1. Co₂Ni₃Ag in P4/mmm: MACE-MPA-0 (machine-learned potential) atomic volume 12.1 A^3/atom
2. AcKSe₂ in R3̄m, -2% biaxial strain in the (0001) plane: r2SCAN+D3(BJ) atomic volume 33.2 A^3/atom
3. HfNbInC in P3̄m1: optB88-vdW atomic volume 16.8 A^3/atom
4. Fr₂TlInBr₆ in Fm3̄m: HSE06 atomic volume 40.6 A^3/atom
5. MgHg₄STe₄ in I4̄m2, at 3 GPa: HISS+SOC atomic volume 30.4 A^3/atom
6. Ti₂NbSn in Fm3̄m: r2SCAN+D3(BJ) atomic volume 17.4 A^3/atom
7. TaGe₂ (tantalum digermanide) in I4/mcm: vdW-DF3-opt2 atomic volume 17.9 A^3/atom; vs observed: TaGe2 (P6222): volume 15.79 Å³/atom (diffraction)
8. BaTl2Se4 in Cccm: HSE06 atomic volume 33.0 A^3/atom